Fe3PdC (Pm-3m)
functional: MS-PBEl
density of states N(E) averaged over approximately E_F ± 0.2 eV: 0.685 states/eV per atom
spin polarization near the Fermi level: -67.79 %
max. atomic spin moment m_s: 2.759 Bohr magnetons

Ga4Al3P3Sb4 (R3m), +6.75% shear strain between [0001] and [1-100]
functional: r2SCAN+D4
strain energy per atom: 12.87 meV per atom
stress in shear: 2.501 GPa

Nb10SnPb (C2/m)
functional: DFT (r2SCAN)
volume: 19 Å³ per atom

HgPb4S5 (R-3m)
functional: DFT (LDA)
ΔE_f: -0.6 eV atom⁻¹

Al5N4Sb (I-4m2)
functional: SCAN
density of states N(E) averaged over approximately E_F ± 0.2 eV: 0.211 states/eV per atom

MoAs (P-6m2)
functional: vdW-DF-cx
remark: without LO-TO splitting
ω_max(Γ): 293 cm^-1

NiPtF6 (R-3), +0.75% biaxial strain in the (10-10) plane
functional: DFT (PBEsol)
volume: 12 Å³ per atom
measured: unstrained NiPtF6 (R-3): volume 12.00 Å³/atom (diffraction)

PbTi2O5 (Pmmn)
functional: DSH
calculated min. direct gap: 5.006 eV

Sr2N2Cl (C2/c), on the lattice of Ba2N2Cl
functional: SG4
density of states N(E) averaged over approximately E_F ± 0.2 eV: 0.473 states/eV per atom

CaGa3Al (I4mm)
functional: hybrid DFT (HSE06)
density of states N(E) averaged over approximately E_F ± 0.2 eV: 0.170 states/eV per atom

LaYNi8Ge2 (Immm)
functional: DFT (PBEsol)
polycrystalline longitudinal sound velocity: 5.392 km s⁻¹
polycrystalline shear wave velocity: 2.796 km s⁻¹
Debye temperature Θ_D from the average sound velocity: 387.7 K

RuRh2Ga3 (P4/mmm)
functional: PET-OMat-S (machine-learned potential)
lowest optical phonon frequency at Γ (imaginary shown as negative): 78.02 cm^-1

Cu2CdSnSe3Te (Cm), -1% biaxial strain in the (010) plane
functional: DFT (r2SCAN)
unit-cell parameter a: 8.347 angstrom
cell length b: 8.480 angstrom
lattice parameter c: 7.110 angstrom
density: 5.853 g/cm^3
⟨d_NN⟩: 2.485 angstrom
shortest Sn–X distance (X in the first shell): 2.581 angstrom

PdIn2 (R-3m)
functional: DFT (r2SCAN)
volume: 21 Å³ per atom

LaCaCu2Ga2 (P-3m1)
functional: DFT (PBEsol)
c-axis resistivity–mean free path product: 14.47 10⁻¹⁶ Ω m²

Ba2Au (R-3m), on the lattice of Ba2Pt
functional: DFT (r2SCAN)
⟨d_NN⟩: 3.220 angstrom
mean distance d_avg of the 6 nearest atoms from the Au site: 3.220 angstrom

Tl2ZrF6 (P-3m1), +3% biaxial strain in the (0001) plane, other dimensions held
functional: DFT (r2SCAN)
⟨d_NN⟩: 2.191 angstrom
shortest F–X distance (X in the first shell): 2.023 angstrom
maximum first-shell F–neighbour separation r_max: 2.023 angstrom

TiBr3 (R-3)
functional: DFT (LDA)
density of states N(E) averaged over approximately E_F ± 0.4 eV: 0.849 states/eV per atom
spin polarization near the Fermi level: 85.87 %
max. atomic spin moment m_s: 0.769 Bohr magnetons

ordered In0.75Al0.25Bi (Pm)
functional: PET-MAD-S 1.6 (machine-learned potential)
volume: 37 Å³ per atom

CaZn2P (Cm)
functional: DFT (PBEsol)
density of states N(E) averaged over approximately E_F ± 0.2 eV: 0.304 states/eV per atom
Fermi velocity averaged over the Fermi surface: 5.779 10⁵ m/s
unscreened plasma energy averaged over polarisation directions: 3.898 eV
mean ρ_0 × λ over crystal directions: 21.32 10⁻¹⁶ Ω m²

ZrTa2Nb3 (P4/mmm)
functional: DFT (PBEsol)
density of states N(E) averaged over approximately E_F ± 0.2 eV: 1.528 states/eV per atom
G_H: 38.87 GPa
E_VRH: 108.0 GPa
C11: 238.5 GPa
C12: 120.5 GPa
C13: 130.5 GPa

WGe5C6 (C222), at 6 GPa
functional: DFT (PBEsol)
remark: without LO-TO splitting
ω_max(Γ): 784 cm^-1

Cu2HgSiSTe2Se (Cm)
functional: hybrid DFT (HSE06)
ΔE_f: -0.3 eV atom⁻¹

low quartz (SiO2), -1% biaxial strain in the (0001) plane
functional: DFT (PBEsol)
calculated min. direct gap: 6.045 eV
measured: unstrained SiO2 (P42/mnm): optical gap 8.75 eV (single crystal, 290 K, optical absorption threshold)

Li5PS (P4/mmm), -0.8% uniaxial strain along [001]
functional: DFT (r2SCAN)
calculated E_g: 1.9 eV

ordered Sr0.75Ca0.25S (Cmmm)
functional: hybrid DFT (HSE06)
remark: doubtful: it includes the strain energy of another functional's geometry
ΔE_f: -2.3 eV atom⁻¹

ordered Cs0.25Rb0.75I2 (Cm)
functional: PET-OMAD-S (machine-learned potential)
G_H: 2.59 GPa
E_VRH: 7.00 GPa
ν_H: 0.350
polycrystalline longitudinal sound velocity: 1.711 km s⁻¹
polycrystalline shear wave velocity: 0.821 km s⁻¹
Debye temperature Θ_D from the average sound velocity: 74.31 K

IrCuAl3 (I4mm)
functional: DFT (PBEsol)
density of states N(E) averaged over approximately E_F ± 0.2 eV: 0.352 states/eV per atom
C11: 234.4 GPa
C12: 102.9 GPa
C13: 117.6 GPa
C33: 135.0 GPa
C44: -15.02 GPa

ordered Rb3Au2Br0.5Cl0.5 (I4/mmm)
functional: PBEsol+D3(BJ)
ΔE_f: -0.7 eV atom⁻¹

Mg4ZnCdS6 (C2/m), at 5 GPa
functional: DFT (PBEsol)
lowest optical phonon frequency at Γ (imaginary shown as negative): 79.89 cm^-1
orientationally averaged electronic relative permittivity ε_r,∞: 6.609
static refractive index n(0) averaged over directions: 2.571

AgCd2AlTe4 (I-42m), +1.5% biaxial strain in the (001) plane
functional: DD-RSH-CAM
calculated min. direct gap: 1.907 eV

CaMg2N2 (P-3m1)
functional: DFT (r2SCAN)
unit-cell parameter a: 3.530 angstrom
lattice parameter c: 6.058 angstrom
density: 2.964 g/cm^3
⟨d_NN⟩: 2.212 angstrom
shortest N–X distance (X in the first shell): 2.114 angstrom
maximum first-shell N–neighbour separation r_max: 2.253 angstrom
measured: a = 3.54, c = 6.091 Å